DFT results

BaAl2ZrO6 (R32) | MACE-MPA-0+D3(BJ) (machine-learned potential) (remark: without LO-TO splitting) | maximum zone-center phonon frequency (no LO-TO splitting) 749 cm^-1
GeS, sheet, +0.75% uniaxial strain along a shortest lattice vector | SevenNet-0 (machine-learned potential) (remark: without LO-TO splitting) | maximum zone-center phonon frequency (no LO-TO splitting) 230 cm^-1
RuCo₃Si₄ (R3), +0.5% axial strain in the [11̄00] direction | revPBE | electronic DOS in a window of about ±0.2 eV centered on the Fermi energy 0.571 states/eV per atom | spin polarisation of the electronic states near the Fermi level -47.31 % | largest single-site spin moment (m_max) 0.278 μ_B
NiAs-type VP (P6₃/mmc) | PBE | average volume per atom 13 Å³ per atom [expt.: volume 13.62 Å³/atom (diffraction)]
InAlSeTe (P3m1), biaxially strained by +1.6% in the (0001) plane | HSE06@PBE | theoretical Eg (direct) 0.833 eV
Pb₂ZrTiO₆ (I4mm), biaxially strained by -2.4% in the (001) plane, cell otherwise fixed | LDA | directionally averaged hole effective mass (harmonic mean) 0.450 mₑ
Cd₄SSeTe₂ (Pm) | PET-OMAD-S (machine-learned potential) | bulk elastic modulus 47 GPa
SnC (R3̄m) | PET-OMAD-S (machine-learned potential) (remark: without LO-TO splitting) | maximum zone-center phonon frequency (no LO-TO splitting) 842 cm^-1
Ti₃GeO₈ (Cm), biaxially strained by -1.5% in the (100) plane | PBEsol | average volume per atom 11 Å³ per atom
InGa2P2Sb (P3m1) | HSEsol | theoretical energy band gap 0.0 eV
PtCoSi₂ (Pmn2₁) | MACE-MPA-0 (machine-learned potential) (remark: without LO-TO splitting) | maximum zone-center phonon frequency (no LO-TO splitting) 422 cm^-1
LiPtCu (Imma) | SevenNet-0 (machine-learned potential) | formation energy from the elements -0.4 eV/atom